Simulation summary

With PET-OMat-S (machine-learned potential), we obtain for orthorhombic nickel germanide (space group Pnma, No. 62) a V/N of 13.6 Å^3/atom. In the lab, it shows a volume of 13.40 Å³/atom (diffraction).
Calculations on tetrataenite (NiFe) with PET-OMat-S (machine-learned potential) yield a V/N of 11.2 Å^3/atom. In the lab, it shows a volume of 11.49 Å³/atom (diffraction).
Calculations on ZnO (space group F-43m) with rigid-ion Morse (force field) yield a V/N of 11.7 Å^3/atom. Measurements on ZnO (P63mc) find a volume of 11.80 Å³/atom (diffraction).
Calculations on CaMgO4 (space group P21/c, No. 14) with PBEsol yield a V/N of 11.0 Å^3/atom.
With rev-vdW-DF2, we obtain for CdSnS2 (space group R3m) a V/N of 27.9 Å^3/atom.
With WC, we obtain for Ca3Ag3Sb2As (space group P-62m, No. 189) a V/N of 23.2 Å^3/atom.
With r2SCAN, we obtain for Ag2S (silver sulphide) (space group Cmcm, No. 63) a V/N of 20.4 Å^3/atom. In experiments on Ag2S (P21/c), the volume is 18.95 Å³/atom (diffraction).
With BLYP, we obtain for FeB-type titanium monosilicide a V/N of 15.7 Å^3/atom.
With rev-vdW-DF2, we obtain for SeS3 (space group Cmc21, No. 36) a V/N of 21.7 Å^3/atom.
Calculations on orthorhombic tridymite (silica) (space group C2221, No. 20) with MACE-MPA-0+D3(BJ) (machine-learned potential) yield a V/N of 14.8 Å^3/atom. Experiment gives it a volume of 15.08 Å³/atom (diffraction).
Calculations on CoCl2 (cobalt(II) chloride) (space group P-3m1, No. 164) with rev-vdW-DF2 yield a V/N of 19.8 Å^3/atom. In the lab, CoCl2 (R-3m) shows a volume of 21.09 Å³/atom (diffraction).
Calculations on In2PAs (space group I-42d, No. 122) with PET-OMat-S (machine-learned potential) yield a V/N of 28.0 Å^3/atom.